Simulation summary

## frankdicksonite (barium difluoride), under 5 GPa pressure
DFT (PBEsol) results
mean atomic volume: 18.2 Å3/atom
lab value: BaF2 (Fm-3m) at ambient pressure: volume 19.86 Å³/atom (diffraction)

## cubic BaCd3O4 in Pm-3m
PBE+D3 results
mean atomic volume: 16.0 Å3/atom

## trigonal CaMg2Sb2 in P-3m1, under 1 GPa pressure
DFT (PBEsol) results
mean atomic volume: 27.2 Å3/atom
lab value: CaMg2Sb2 (P-3m1) at ambient pressure: volume 28.51 Å³/atom (diffraction)

## rocksalt scandium monoarsenide in Fm-3m, under 15 GPa pressure
DFT (LDA) results
mean atomic volume: 17.1 Å3/atom
lab value: ScAs (Fm-3m) at ambient pressure: volume 20.39 Å³/atom (diffraction)

## AlCu in P4/nmm
MACE-MPA-0 (machine-learned potential) results
mean atomic volume: 13.8 Å3/atom
lab value: AlCu (C2/m): volume 14.03 Å³/atom (diffraction)

## tetragonal AlGaP2 in P-4m2
DFT (PBEsol) results
mean atomic volume: 20.3 Å3/atom

## rhombohedral NaPCO in R3m
DFT (PBE) results
remark: doubtful: it relaxed to a cell whose proportions differ from the given one's by over 8%
mean atomic volume: 23.5 Å3/atom

## hexagonal AuInO2 in P63/mmc
PET-OMAD-S (machine-learned potential) results
mean atomic volume: 14.6 Å3/atom

## double perovskite caesium silver indium bromide
revTPSS results
mean atomic volume: 33.9 Å3/atom

## orthorhombic Si2GeSn in Pmm2, under biaxial strain of +2.25% in the (001) plane
rev-vdW-DF2 results
mean atomic volume: 25.5 Å3/atom

## zinc-blende CdTe in F-43m
PET-OMAD-S (machine-learned potential) results
mean atomic volume: 34.3 Å3/atom
lab value: volume 34.01 Å³/atom (diffraction)

## hexagonal osmium (Os) in P63/mmc
DFT (PBE) results
mean atomic volume: 14.3 Å3/atom
lab value: volume 13.98 Å³/atom (diffraction)

## rhombohedral NbTaVC2 in R3m
DFT (PBEsol) results
mean atomic volume: 11.7 Å3/atom

## Ca3NTl in Pm-3m
PET-OMAD-S (machine-learned potential) results
mean atomic volume: 23.2 Å3/atom

## alpha-germanium(II) telluride in R3m, under 4 GPa pressure
MACE-MPA-0 (machine-learned potential) results
remark: doubtful
mean atomic volume: 25.3 Å3/atom
lab value: GeTe (Fm-3m) at ambient pressure: volume 26.81 Å³/atom (diffraction)

## zincblende zinc monoselenide
DFT (PBEsol) results
mean atomic volume: 22.4 Å3/atom
lab value: volume 22.76 Å³/atom (diffraction)

## AuCu3-type ScIn3
PET-OMAD-S (machine-learned potential) results
mean atomic volume: 22.0 Å3/atom
lab value: volume 22.18 Å³/atom (diffraction)

## tetragonal RuCuAl4 in I422
DFT (PBEsol) results
mean atomic volume: 15.0 Å3/atom

## galena (lead monosulfide)
SevenNet-0 (machine-learned potential) results
mean atomic volume: 27.1 Å3/atom
lab value: volume 25.86 Å³/atom (120 K, diffraction)

## tetragonal silicon(IV) oxide (SiO2) in I41/amd
rigid-ion Morse (force field) results
remark: doubtful: it relaxed to a cell whose proportions differ from the given one's by over 8%
mean atomic volume: 9.0 Å3/atom
lab value: SiO2 (P3121): volume 12.56 Å³/atom (diffraction)

## rhombohedral NaNCO in R3m
RPBE results
mean atomic volume: 16.0 Å3/atom
lab value: volume 13.93 Å³/atom (diffraction)

## D022 TaAl3 in I4/mmm
DFT (PBEsol) results
mean atomic volume: 15.6 Å3/atom
lab value: volume 15.75 Å³/atom (293 K, diffraction)

## rock-salt NaCl in Fm-3m, +1.5% biaxial strain in the (001) plane
DFT (r2SCAN) results
mean atomic volume: 22.5 Å3/atom
lab value: unstrained NaCl (Fm-3m): volume 21.99 Å³/atom (293 K, diffraction)

## hexagonal LaCu2 in P6/mmm, under 2.5 GPa pressure
optB88-vdW results
mean atomic volume: 20.1 Å3/atom
lab value: LaCu2 (P6/mmm) at ambient pressure: volume 20.76 Å³/atom (diffraction)